First-principles data

At the r²SCAN level, MoGe2 (Pnma) shows a volume of 15.7 Å³/atom. As measured, it has a volume of 15.65 Å³/atom (diffraction).
At the r²SCAN level, Ta4C3As2 (P-3m1) shows a density of 11.30 g/cm³, a cohesive energy of 7.24 eV/atom and a states at Fermi level of 0.413 per eV per atom.
According to r²SCAN, Ruddlesden–Popper Sr3Sn2O7 (Cmc2_1) has a shear modulus of 65 GPa and a Young's modulus of 169 GPa.
According to LDA, the (21-31) facet of Co3Ni3GeP2 (P-62m) (spin-unpolarized) has a surface energy of 2.16 J/m2.
According to r²SCAN, FeCo5Ge2 (P4/mmm) has a shear modulus of 94 GPa and a Young's modulus of 241 GPa.
According to r²SCAN, MgMnW3N5 (R3m) has a formation energy of -0.71 eV/atom.
At the r²SCAN level, the (111) facet of L12 MnNi3 shows a work function of 4.67 eV.
At the r²SCAN level, Ba2AcZr3AsO8 (Pmma) shows a volume of 16.6 Å³/atom.